DFT results

- Cu2RuNb (space group P4/mmm, no. 123), lattice fixed to that of NbRuIr2: HISS+SOC density of states within about 0.2 eV of the Fermi level 0.437 states/eV per atom, mean Fermi velocity 4.979 10⁵ m/s
- Ta5Mo (space group P-3m1): HSE03 density of states within about 0.2 eV of the Fermi level 0.858 states/eV per atom, shear modulus (Hill average) 72.96 GPa, Young's modulus (Hill average) 196.6 GPa, elastic constant C11 302.8 GPa, elastic constant C12 180.3 GPa, elastic constant C13 163.5 GPa
- Al4Rh (space group R-3m, no. 166): vdW-DF2 density of states within about 0.2 eV of the Fermi level 0.520 states/eV per atom
- MoWNbC3 (space group Cm, no. 8): WC density of states within about 0.2 eV of the Fermi level 0.493 states/eV per atom
- rhombohedral lanthanum orthoferrite, -1.2% biaxial strain parallel to (0001): vdW-DF-C09 density of states within about 0.2 eV of the Fermi level 0.647 states/eV per atom, spin polarisation near the Fermi level -53.36 %, largest spin moment on one atom 2.898 μB; vs lab value: unstrained LaFeO3 (orthorhombic perovskite, Pnma): ordered moment = 3.9 μB (for Fe)
- MgCdCaSi2 (space group I-4m2, no. 119): TPSS density of states within about 0.2 eV of the Fermi level 0.406 states/eV per atom
- ordered Hf1.5Ti0.5CN (space group P-6m2, no. 187): SG4 density of states within about 0.2 eV of the Fermi level 0.303 states/eV per atom
- TaPb2CGe2 (space group I-4m2): LDA density of states within about 0.2 eV of the Fermi level 0.509 states/eV per atom
- Pd5Ti3 (space group P4/mmm, no. 123), +1.5% biaxial strain parallel to (001): PBEsol density of states within about 0.2 eV of the Fermi level 0.637 states/eV per atom, energy relative to the unstrained cell 5.703 meV/atom, mean in-plane stress, positive in tension 4.111 GPa
- Cu2SnTe3 (space group Imm2), at 1.5 GPa: MN15-L density of states within about 0.2 eV of the Fermi level 0.058 states/eV per atom
- Nb5Zr (space group Cmmm, no. 65), under an applied pressure of 7.5 GPa: vdW-DF-cx density of states within about 0.2 eV of the Fermi level 1.501 states/eV per atom
- Cu4IrRh (space group P4/mmm, no. 123): optB86b-vdW density of states within about 0.2 eV of the Fermi level 0.995 states/eV per atom
- Hf3Zr (space group Pmm2): LDA density of states within about 0.2 eV of the Fermi level 0.926 states/eV per atom, mean Fermi velocity 3.097 10⁵ m/s
- B2 FeCo (space group Pm-3m, no. 221): PBEsol density of states within about 0.2 eV of the Fermi level 0.792 states/eV per atom, mean Fermi velocity 3.717 10⁵ m/s, spin polarisation near the Fermi level -59.89 %, largest spin moment on one atom 2.775 μB; vs lab value: ordered moment = 2.9 μB (for Fe, ordered alloy, neutron diffraction and magnetometer)
- ZrVCN (space group R-3m, no. 166): r2SCAN density of states within about 0.2 eV of the Fermi level 0.480 states/eV per atom
- PdCo5 (space group P-3m1, no. 164): WC density of states within about 0.2 eV of the Fermi level 1.127 states/eV per atom, spin polarisation near the Fermi level -71.10 %, largest spin moment on one atom 1.775 μB
- SnNi (space group P63/mmc, no. 194), uniaxial [0001] strain of -1.5%: HSEsol density of states within about 0.2 eV of the Fermi level 0.365 states/eV per atom, mean Fermi velocity 10.07 10⁵ m/s, energy relative to the unstrained cell 2.089 meV/atom, uniaxial stress, positive in tension -2.514 GPa
- InZnRuZr (space group F-43m, no. 216): MS2 density of states within about 0.2 eV of the Fermi level 0.843 states/eV per atom, mean Fermi velocity 3.116 10⁵ m/s
- InPdBaSi2 (space group I4mm, no. 107): SG4 density of states within about 0.2 eV of the Fermi level 0.330 states/eV per atom
- RhTaZr2 (space group P4/mmm, no. 123): WC density of states within about 0.2 eV of the Fermi level 0.887 states/eV per atom, mean Fermi velocity 3.777 10⁵ m/s
- Cs2AuCdI (space group P4/nmm), at 8 GPa: PBEsol+D3 density of states within about 0.2 eV of the Fermi level 0.194 states/eV per atom
- NbZrLa2Ge2 (space group Immm, no. 71): PBEsol density of states within about 0.2 eV of the Fermi level 0.922 states/eV per atom, shear modulus (Hill average) 28.53 GPa, Young's modulus (Hill average) 75.40 GPa, Poisson's ratio (Hill average) 0.322, longitudinal speed of sound in a polycrystal 3.887 km/s, transverse speed of sound in a polycrystal 1.993 km/s
- Cu3Au-type Ni3Pt, +1.5% biaxial strain parallel to (001): r2SCAN density of states within about 0.2 eV of the Fermi level 1.238 states/eV per atom, mean Fermi velocity 2.944 10⁵ m/s, spin polarisation near the Fermi level -74.67 %, largest spin moment on one atom 0.894 μB, energy relative to the unstrained cell 4.840 meV/atom, mean in-plane stress, positive in tension 4.118 GPa
- ordered TiS0.5Se1.5 (space group Pm, no. 6): LDA (VWN) density of states within about 0.2 eV of the Fermi level 0.292 states/eV per atom